Crystal & Space group & Functional & Remark & Volume [Å³/atom] & expt. \\
\hline
NbPd$_4$ & No. 87 & DFT-PBEsol & - & 15 & - \\
ZrFe$_4$SiGe & No. 65 & hybrid DFT (HSE06) & doubtful & 14 & - \\
SnGeIn$_4$Te$_8$ & No. 12 & rVV10 & - & 32 & - \\
Y$_4$Ag$_4$SeS$_3$Te$_4$ & No. 6 & DFT (r2SCAN) & - & 26 & - \\
VO$_2$ & No. 61 & DFT (r2SCAN) & - & 10 & VO2 (P21/c): volume = 9.84 Å³/atom (diffraction) \\
NbTeSeI$_2$ & No. 12 & r2SCAN+D3(BJ) & - & 32 & - \\
brownmillerite-type Ca$_2$Al$_2$O$_5$ & - & rigid-ion Morse (force field) & - & 11 & - \\
Cu$_2$O & No. 63 & r2SCAN+rVV10 & - & 13 & Cu2O (Pn-3m): volume = 12.96 Å³/atom (diffraction) \\
LaSeO$_3$F & No. 11 & DFT (r2SCAN) & - & 19 & - \\
CsCdBr$_2$Cl & No. 123 & DFT-PBEsol & - & 31 & - \\
L12 Fe$_3$Ga & No. 221 & DFT (r2SCAN) & - & 12 & volume = 12.45 Å³/atom (diffraction) \\
YTiPd$_6$ & No. 25 & DFT-PBEsol & - & 16 & - \\
KLi$_2$As & No. 59 & hybrid DFT (HSE06) & - & 23 & - \\
NbAgGe2 & P4/nmm & DFT (r2SCAN) & - & 17 & - \\
FrNaH$_2$ & No. 129 & PET-MAD-S 1.6 (machine-learned potential) & - & 24 & - \\
BiInSb$_2$Se$_6$ & No. 8 & r2SCAN+D3(BJ) & - & 27 & - \\
Ag$_6$Au & No. 69 & PET-OMat-S (machine-learned potential) & - & 18 & - \\
Cr3Rh4 & I4/mmm & DFT (r2SCAN) & - & 13 & - \\
BaCuCrTe$_3$ & No. 11 & MACE-MPA-0 (machine-learned potential) & - & 29 & - \\
Sc3Ir2Zn & P4/mmm & DFT-PBEsol & - & 17 & - \\
La$_4$CoBi$_2$ & No. 65 & hybrid DFT (HSE06) & - & 31 & - \\
Pt$_2$Ni$_2$Cu$_5$Al & No. 5 & SevenNet-l3i5 (machine-learned potential) & - & 13 & - \\
ZrSnS4 & Cm & r2SCAN+D3(BJ) & - & 23 & - \\
RbAgO2 & Cmcm & hybrid DFT (HSE06) & - & 22 & - \\
Ca4Zn2N2BiSb & Pm & DFT (r2SCAN) & - & 22 & - \\
Zn$_2$NI & No. 62 & hybrid DFT (HSE06) & - & 20 & - \\
BaNiCu2 & R3m & DFT (r2SCAN) & - & 21 & - \\
Cs2VCl4Br2 & I4/mmm & DFT (r2SCAN) & - & 32 & - \\
Hf6C3O2 & C2/m & DFT (r2SCAN) & - & 13 & - \\
KMg$_3$ZnBi$_3$ & No. 160 & PET-OMat-S (machine-learned potential) & - & 32 & - \\
TiRh$_2$Sn & No. 139 & PET-MAD-S 1.6 (machine-learned potential) & - & 16 & - \\
Sc2Cu3 & I4/mmm & DFT (LDA) & - & 15 & - \\